compound; symmetry; functional; bulk modulus [GPa]; lab value
Ag1 Cd1 Cu1 S3 Se1 Sn1; P1; PET-OMat-S (machine-learned potential); 54; -
Pt2ZnGa2; P-3m1; HSE; 149; -
As3 Ga1 In6 P4; R3m; SevenNet-l3i5 (machine-learned potential); 56; -
wurtzite BeO; P6_3mc; r²SCAN; 221; bulk modulus 224.4 GPa
Pb3CdTe4; Cmmm; PET-MAD-S 1.6 (machine-learned potential); 40; -
Zr2Hf2CoIrSi4; C222; MACE-MPA-0 (machine-learned potential); 165; -
Ba2 Cu1 Ga2 Zn1; P-6m2; PET-OMAD-S (machine-learned potential); 39; -
Au1 In4 Sb5; I-4; PET-MAD-S 1.6 (machine-learned potential); 48; -